Simulation summary

| formula | space group | system | functional | remark | theoretical E_gap [eV] | experiment |
|---|---|---|---|---|---|---|
| ordered CdGeAs0.5P1.5 | #5 | +1% uniaxial strain along [100] | vdW-DF-cx | - | 0.35 | - |
| LiAg2AsSe4 | #82 | - | r²SCAN+D3(BJ) | - | 0.72 | - |
| lanthanum platinum carbide LaPtC2 | #38 | - | BEEF-vdW | - | 0.00 | - |
| ScZrRuAu | P4mm | - | hybrid DFT (HSE06) | - | 0.00 | - |
| LiH (lithium hydride) | #225 | - | DFT (PBEsol) | - | 2.73 | - |
| Al2BPAs2 | #156 | +1% biaxial strain in the (0001) plane | HSE12s | - | 1.02 | - |
| TiV2Ru | F-43m | at 6 GPa | hybrid DFT (HSE06) | - | 0.00 | - |
| NaAgCl2 | P-4m2 | - | MGGAC | - | 3.20 | - |
| BAlPSb | #160 | - | hybrid DFT (HSE06) | - | 1.30 | - |
| ordered Mg0.5Zn0.5Te | #115 | +1.5% biaxial strain in the (100) plane | TASK | - | 2.84 | - |
| Al2GaP2Sb | #44 | - | DD-RSH-CAM | - | 1.43 | - |
| BiZr4As3Se4 | #8 | - | hybrid DFT (HSE06) | - | 0.00 | - |
| diamond (carbon) | - | +2.4% uniaxial strain along [111] | hybrid DFT (HSE06) | - | 5.29 | unstrained C (diamond, Fd-3m): band gap 5.47 eV |
| ordered Ca2LaAl0.5In0.5O | #139 | - | hybrid DFT (HSE06) | - | 0.00 | - |
| lead mercury tin selenide Pb2HgSn3Se6 | #12 | -3% uniaxial strain along [010], other dimensions held | hybrid DFT (HSE06) | - | 0.37 | - |
| YGa2Si2 | P-3m1 | - | hybrid DFT (HSE06) | - | 0.00 | - |
| Sc4Sb3S | #65 | on the lattice of Sc4As3S | r²SCAN+SOC | - | 0.00 | - |
| Ti-Pt-Ag compound Ti4PtAg | #65 | - | DFT (PBEsol) | - | 0.00 | - |
| gamma-InSe | R3m | -2% biaxial strain in the (0001) plane | HSEsol | - | 1.44 | unstrained InSe (γ, R3m): band gap 1.25 eV (single crystal, 298 K, PL peak energy, exfoliated multilayer flake about 20 nm thick, photoluminescence) |
| ordered Cs0.2Rb0.4K0.4H | #12 | - | hybrid DFT (HSE06) | - | 3.81 | - |
| strontium palladium platinum oxide SrPdPt2O6 | #65 | +4.5% biaxial strain in the (100) plane | hybrid DFT (HSE06) | doubtful | 1.04 | - |
| PbCdC4N4S4 | #5 | - | DD-r²SCANH | - | 4.82 | - |
| MoMgSrBaO6 | #216 | at 20 GPa | r²SCAN+SOC | - | 2.60 | - |
| Y-Zr-Zn compound YZrZn2 | #38 | - | hybrid DFT (HSE06) | - | 0.00 | - |